DFT results

compound; space group; functional; result; measured
cubic GeTe; Fm-3m; LDA; "shear modulus (VRH average) 51.44 GPa; modulus of elasticity (Hill average) 119.7 GPa; elastic stiffness coefficient c11 188.3 GPa; elastic stiffness coefficient c12 -5.20 GPa; elastic stiffness coefficient c44 32.75 GPa; ν_H 0.164"; GeTe (R3m): shear modulus 23.4 GPa (ultrasonic pulse-echo time of flight), Young's modulus 50.9 GPa (resonant ultrasound spectroscopy at room temperature), Poisson's ratio 0.27 (resonant ultrasound spectroscopy at room temperature)
ordered Rb0.5Na0.5Mg0.25Cd0.75Bi; Fmm2; GGA-PBEsol; "shear modulus (VRH average) 8.19 GPa; modulus of elasticity (Hill average) 21.22 GPa; highest Γ-point phonon frequency of the simulation cell 213.0 cm-1; mixing energy relative to RbNaMg2Bi2 and RbNaCd2Bi2 in the P4mm structure -3.742 meV atom⁻¹; ν_H 0.296; v_L (polycrystal) 2.183 km/s"; -
Hf4Ta4GaSi3; P2; PET-OMat-S (machine-learned potential); "shear modulus (VRH average) 95.15 GPa; modulus of elasticity (Hill average) 239.3 GPa; highest Γ-point phonon frequency of the simulation cell 374.8 cm-1; mixing energy relative to HfTaGa and HfTaSi in the Ima2 structure -1.240 meV atom⁻¹; ν_H 0.257; v_L (polycrystal) 4.819 km/s"; -
IrPdCuGa; F-43m; PET-OMat-S (machine-learned potential); "shear modulus (VRH average) 62.98 GPa; modulus of elasticity (Hill average) 170.3 GPa; elastic stiffness coefficient c11 233.1 GPa; elastic stiffness coefficient c12 171.6 GPa; elastic stiffness coefficient c44 101.3 GPa; ν_H 0.352"; -